Simulation summary

[PBEsol] Y₃Ca (space group #187): density of states N(E) averaged over approximately EF ± 0.2 eV = 1.855 states/eV per atom, mean Fermi velocity ⟨vF⟩ = 1.553 10⁵ m/s, ħω_p (directional average) = 2.050 eV, in-plane Drude plasma frequency = 2.067 eV, c-axis Drude plasma frequency = 2.017 eV, ⟨ρλ⟩ (orientational average) = 23.07 10⁻¹⁶ Ω m²
[r²SCAN] vanadium dioxide (space group #225): magnetization M = 0.33 μB per atom
[PBEsol] barium telluride (space group #194), external pressure of 1.5 GPa: cell volume per atom = 40.5 Å³/atom [experiment: BaTe (Fm-3m) at ambient pressure: volume = 42.62 Å³/atom (diffraction)]
[PBEsol] Ge₃Pb₃C₂ (space group #25): ΔHf = 0.56 eV per atom